{"compound": "GaB₃P₄", "space_group": "P4̄3m", "method": "PBEsol", "shear modulus (Hill average) [GPa]": 112.5, "Young's modulus (Hill average) [GPa]": 265.9, "highest zone-centre vibration of the computed cell [cm⁻¹]": 710.3, "energy of mixing from BP and GaP in the F-43m structure [meV/atom]": 208.1, "Poisson's ratio (Hill average)": 0.182, "Vickers hardness (empirical estimate) [GPa]": 16.99}
{"compound": "Al₂CuRh", "space_group": "Fm3̄m", "method": "r2SCAN", "elastic constant C44 [GPa]": 109.1, "Drude plasma energy (mean over directions) [eV]": 7.478, "resistivity times mean free path, ρλ (mean over directions) [10⁻¹⁶ Ω m²]": 8.201, "Poisson's ratio (Hill average)": 0.344}
{"compound": "omega-phase Ti", "method": "PBEsol", "density of states within about 0.2 eV of the Fermi level [states/eV per atom]": 0.953, "mean Fermi velocity [10⁵ m/s]": 2.329, "shear modulus (Hill average) [GPa]": 63.83, "Young's modulus (Hill average) [GPa]": 162.6, "energy relative to the hcp structure [meV/atom]": -13.81, "Poisson's ratio (Hill average)": 0.273, "experiment": "shear modulus 60 GPa (polycrystal, resonant ultrasound), Young's modulus 152 GPa (polycrystal, resonant ultrasound); Ti (hcp, P63/mmc): Poisson's ratio 0.34"}
{"compound": "Mg₂SrSb₂", "space_group": "P3̄m1", "system": "(0001) biaxial strain, ε = -1%", "method": "HSE06@PBE", "calculated smallest direct gap [eV]": 2.317}
{"compound": "V₂ZrC₃", "space_group": "I4/mmm", "system": "at the lattice parameters of ZrTa₂C₃", "method": "PBE", "density of states within about 0.2 eV of the Fermi level [states/eV per atom]": 0.680}
{"compound": "Zn₂CdS₃", "space_group": "P3m1", "method": "PBEsol", "bulk modulus [GPa]": 71}
{"compound": "fluorite-type LuH₂", "system": "(001) biaxial strain, ε = +0.75%", "method": "r2SCAN", "volume [Å³ per atom]": 10.5, "experiment": "unstrained LuH2 (Fm-3m): volume 10.62 Å³/atom (diffraction)"}
{"compound": "GaAlP2", "space_group": "P-4m2", "system": "+1.2% biaxial strain in the (110) plane", "method": "PET-OMAD-S (machine-learned potential)", "volume [Å³ per atom]": 20.5}
{"compound": "Al₂CuPt", "space_group": "P3m1", "method": "PBE", "density of states within about 0.2 eV of the Fermi level [states/eV per atom]": 0.349}
{"compound": "Rb", "space_group": "I4/mmm", "method": "PBEsol+D3(BJ)", "volume [Å³ per atom]": 78.8, "experiment": "Rb (Im-3m): volume 88.14 Å³/atom (77 K, diffraction)"}
{"compound": "GaBAs2", "space_group": "P-4m2", "system": "+2% biaxial strain in the (001) plane", "method": "PET-MAD-S 1.6 (machine-learned potential)", "energy relative to the unstrained cell [meV/atom]": 7.993, "mean in-plane stress, positive in tension [GPa]": 3.453}
{"compound": "Al₂AgTi", "space_group": "P4/mmm", "method": "LDA", "density of states within about 0.2 eV of the Fermi level [states/eV per atom]": 0.475, "mean Fermi velocity [10⁵ m/s]": 4.580}
{"compound": "fcc Ir", "space_group": "Fm-3m", "method": "PBE", "elastic constant C44 [GPa]": 254.1, "Poisson's ratio (Hill average)": 0.240, "longitudinal speed of sound in a polycrystal [km/s]": 5.406, "transverse speed of sound in a polycrystal [km/s]": 3.160, "elastic Debye temperature [K]": 427.6, "experiment": "C44 256 GPa (single crystal, 300 K), Poisson's ratio 0.26 (fcc, 298 K, annealed), longitudinal speed of sound 5380 m/s (fcc, 293 K), transverse speed of sound 3050 m/s (fcc), Debye temperature 420 K (calorimetric, limit T to 0 K)"}
{"compound": "gamma AlTi", "method": "PET-OMAD-S (machine-learned potential)", "elastic Debye temperature [K]": 522.5}
{"compound": "AuIn2", "space_group": "Fm-3m", "method": "PBEsol", "resistivity at 300 K [μΩ cm]": 7.8, "experiment": "resistivity 6.3 μΩ cm (273 K)"}
{"compound": "AlCu", "space_group": "P63/mmc", "method": "PBEsol", "resistivity from phonons at 300 K (in the basal plane) [μΩ cm]": 8.726, "resistivity from phonons at 300 K (along c) [μΩ cm]": 7.178, "electron-phonon coupling constant λ": 0.277, "electrons' mean free path at 300 K [nm]": 17.23, "experiment": "AlCu (C2/m): resistivity 11.4 μΩ cm, resistivity 8.7 μΩ cm (295 K)"}
{"compound": "NaCl-type MgSe", "method": "PBEsol+D3", "volume [Å³ per atom]": 19.8}
{"compound": "L12 Cu₃Pd", "space_group": "Pm3̄m", "system": "(001) biaxial strain, ε = +0.8%", "method": "MEAM (force field)", "lowest optical phonon at the zone centre (negative if imaginary) [cm⁻¹]": 120.5}
{"compound": "layered alpha-AlLiO₂", "method": "PBEsol", "calculated band gap [eV]": 6.37}
{"compound": "TaMo", "space_group": "P4/nmm", "method": "r2SCAN", "volume [Å³ per atom]": 16.7}
{"compound": "SiSn", "space_group": "P-6m2", "system": "-2.4% biaxial strain in the (0001) plane", "method": "TPSS", "energy relative to the unstrained cell [meV/atom]": 14.78, "mean in-plane stress, positive in tension [GPa]": -3.702}
{"compound": "K₄I₃F", "space_group": "Pm3̄m", "method": "PBEsol", "volume [Å³ per atom]": 39.3}
{"compound": "zinc-blende BP", "space_group": "F-43m", "method": "PBEsol", "bulk modulus [GPa]": 169, "experiment": "bulk modulus 173 GPa (zinc blende, elastic measurements)"}
{"compound": "Heusler AlPd₂Hf", "space_group": "Fm3̄m", "system": "at 8 GPa", "method": "PET-OMAD-S (machine-learned potential)", "volume [Å³ per atom]": 15.3}